First-principles data

Within DFT-LDA, Si-site Mn (site 3 of 3) in trigonal Sn2Ge3Si3 (P3m1, trigonal) (1 in 12) (remark: doubtful: the moment doesn't fit the electron count, so bands are partly filled on this k-mesh) is found to have a net spin moment of the cell of 3.444 μB and a largest spin moment on one atom of 3.064 μB. A neutral Te interstitial in BiSb3Se2Te4 (Cm) (30-atom cell) was studied in PBE0@PBE, where its computed widest gap near the Fermi level equals 0.992 eV and its computed gap between filled and empty levels equals 0.992 eV. When InGaO3 (β-Ga2O3 type, C2/m) is measured, the band gap is 3.3 eV (approximate). Within DFT (PBEsol), hexagonal InGaO3 (P63/mmc, hexagonal) is found to have a computed widest gap near the Fermi level of 1.552 eV and a computed gap between filled and empty levels of 1.552 eV. orthorhombic ZnCdAs4 (F222, orthorhombic) was studied in PBE+D3(BJ), where its volume equals 22.8 Å³/atom. Within DFT-LDA, the (010) surface plane of orthorhombic Hf2Ti7 (Amm2, orthorhombic) (20.4 Å film) is found to have a mean distance to the nearest neighbour of 2.652 Å, a distance between the film's outermost nuclei of 18.12 Å and a shortest distance between two atoms of 2.518 Å. P2TaNbO8 (Immm) was studied in r2SCAN meta-GGA (remark: doubtful: the cell and its end members may not have kept one structure), where its energy of mixing from PTaO4 and PNbO4 in the Cmmm structure equals -4.381 meV/atom. The (11-20) surface plane of trigonal InGaAlSb3 (P3m1, trigonal) (6.6 Å film) was studied in SCAN (remark: doubtful: the gap is so narrow that the bands may be crossed or inverted), where its computed smallest direct gap equals 0.526 eV. ScHfCo2In (Cmmm) was studied in DFT-LDA, where its volume equals 15.6 Å³/atom. O-site F in MgO (1 in 16) was studied in SevenNet-l3i5 (machine-learned potential), where its substitution energy equals 1.68 eV. The (100) surface plane of orthorhombic NiGe (Pnma, orthorhombic) (8.1 Å film) was studied in revPBE, where its density of states within about 0.2 eV of the Fermi level equals 0.568 states/eV per atom. In experiments on NbB (Cmcm), the volume is 11.39 Å³/atom (diffraction). Within DFT-LDA, tetragonal NbB (I4/mmm, tetragonal) is found to have a volume of 11.8 Å³/atom. Within PBE+D3(BJ), rhombohedral ScSbSe2Te (R3m, rhombohedral) is found to have a computed band gap of 0.51 eV. A neutral Co antisite on the Si site (next to 4 Ni) in orthorhombic CoNi3Si8 (Pmmm, orthorhombic) (24-atom cell, from the pure elements) was studied in PET-OMat-S (machine-learned potential), where its formation energy equals 0.34 eV. Within DFT (PBE), Pt-site Au (site 1 of 2) in tetragonal Pt3Fe (P4/mmm, tetragonal) (1 in 24) is found to have a density of states within about 0.4 eV of the Fermi level of 0.952 states/eV per atom, a net spin moment of the cell of 0.000 μB and a largest spin moment on one atom of 3.348 μB. ScInGaAlS6 (R3) was studied in MACE-MPA-0 (machine-learned potential), where its elastic constant C44 equals 23.67 GPa, its highest zone-centre vibration of the computed cell equals 329.1 cm⁻¹ and its energy of mixing from In2GaAlS6 and Sc2GaAlS6 in the R3 structure equals 0.585 meV/atom. The (010) surface plane of orthorhombic InSb (Pmmn, orthorhombic) (14.6 Å film) was studied in DFT (PBEsol), where its density of states within about 0.2 eV of the Fermi level equals 0.459 states/eV per atom.